Computed values

- YAG garnet: PBE+D3 (remark: without LO-TO splitting) top zone-centre optical mode 847 cm^-1 [expt.: highest zone-centre phonon 857 cm⁻¹ (garnet, powder, 300 K, Raman spectroscopy)]
- Y211 [Pnma]: BLYP theoretical bandgap 0.8 eV
- Ba2GdInTe5 [Cmc21]: rVV10 average volume per atom 38 Å^3/atom [expt.: volume 35.32 Å³/atom (153 K, diffraction)]
- rutile manganese(II) fluoride [P42/mnm]: revPBE elastic modulus C33 140 GPa, elastic modulus C44 24.8 GPa, elastic modulus C66 56.1 GPa [expt.: C33 167.6 GPa (rutile, single crystal, resonance frequency), C44 30 GPa (rutile, single crystal, ultrasonic light diffraction), C66 72.08 GPa (rutile, single crystal, 300 K, ultrasonic velocity)]
- NaCl-type lithium bromide: vdW-DF2 theoretical minimum direct energy gap 4.71 eV [expt.: band gap 7.95 eV (NaCl structure)]
- B1 barium sulfide, cell and ions relaxed in r2SCAN+rVV10: RPA formation energy from the elements -2.4 eV atom⁻¹ [expt.: formation enthalpy -460 kJ/mol, or -2.384 eV/atom (298 K)]
- orthorhombic germanium disulfide [Fdd2]: BEEF-vdW theoretical minimum direct energy gap 2.35 eV
- LaAu [Pnma]: DFT-r2SCAN unit cell dimension a 7.647 angstrom, b lattice parameter 4.874 angstrom, lattice parameter c 5.928 angstrom [expt.: a = 7.605 Å (single crystal, 295 K, single-crystal X-ray diffraction, on the paper's own axes)]
- 3R-copper indium oxide: LAK unit cell dimension a 3.354 angstrom, lattice parameter c 17.480 angstrom [expt.: a = 3.292, c = 17.388 Å (delafossite)]
- A15 Mo3Al [Pm-3n]: r²SCAN+rVV10 unit cell dimension a 4.935 angstrom [expt.: a = 4.95 Å (A15)]
- sodium nitrite [Imm2]: BEEF-vdW, Reuss's bound, as under hydrostatic pressure compression modulus 26 GPa [expt.: bulk modulus 21.9 GPa (single crystal, diamond-anvil single-crystal XRD)]
- antifluorite magnesium stannide [Fm-3m]: OFR2 elastic modulus C33 94.4 GPa, elastic modulus C44 39.5 GPa, elastic modulus C66 39.5 GPa [expt.: C44 36.6 GPa]